| Compound | Space group | System | Method | Result | experiment |
|---|---|---|---|---|---|
| Cd5Se3Te2 | R3m | -0.75% uniaxial strain along [0001] | N12 | computed direct band gap 0.217 eV | CdSe0.6Te0.4 (hexagonal, P63mc): band gap = 1.55 eV (film, optical absorption) |
| In$_5$Ga$_2$P$_5$As$_2$ | R3m, no. 160 | -0.75% biaxial strain in the (0001) plane | RS-DDH | computed direct band gap 0.740 eV | - |
| BeCu$_2$BrCl$_3$ | Cm, no. 8 | -0.8% biaxial strain in the (010) plane | DFT-HSE06 | computed direct band gap 3.866 eV; energy relative to the unstrained structure 0.479 meV atom⁻¹; mean biaxial stress (tension positive) -0.412 GPa | - |
| Hf$_3$Zr$_2$SSe$_9$ | P3m1, no. 156 | - | DFT-HSE06 | computed direct band gap 1.822 eV | - |
| Mg$_2$CdZn$_3$Te$_6$ | P3m1, no. 156 | +2.4% biaxial strain in the (0001) plane | DFT-HSE06 | computed direct band gap 1.952 eV | - |
| In$_2$Al$_2$NP$_3$ | Pmm2, no. 25 | -1.5% uniaxial strain along [010] | DFT-PBEsol | computed direct band gap 0.257 eV | - |
| In$_3$Al$_2$P$_3$As$_2$ | R3m, no. 160 | - | HISS | computed direct band gap 1.937 eV; hole conductivity effective mass (directional harmonic mean) 0.255 m_e | - |
| Lu$_2$MoO$_6$ | I$\bar{4}$2m, no. 121 | - | r²SCAN+rVV10 | computed direct band gap 4.073 eV | - |